Simulation summary

When platinum silicide (PtSi) (P4/nmm) is calculated with PET-OMat-S (machine-learned potential), the wavenumber of the lowest-lying optical phonon at the Brillouin zone centre (negative if imaginary) is 91.56 cm⁻¹. When cadmium oxide (CdO) (F-43m) (+1.5% biaxial strain in the (001) plane, other dimensions held) is calculated with LAK (remark: doubtful: the differences between the cells may be largely numerical noise or rounding), the wavenumber of the lowest-lying optical phonon at the Brillouin zone centre (negative if imaginary) is 304.5 cm⁻¹. As measured, Mg0.25Zn0.75O (alloy, wurtzite, P63mc) has a band gap of 3.8 eV (film, 300 K, optical absorption). We ran PBE+D4 on Zn3MgO4 (P3m1) (-1% uniaxial strain along [0001]) and found that its theoretical lowest direct bandgap is 1.177 eV. We ran PBE+D4 on a sheet of LiGaSSe (remark: doubtful: the cell's symmetry or starting geometry may have kept it from a lower structure) and found that its DOS within ~0.2 eV of EF is 1.251 states/eV per atom.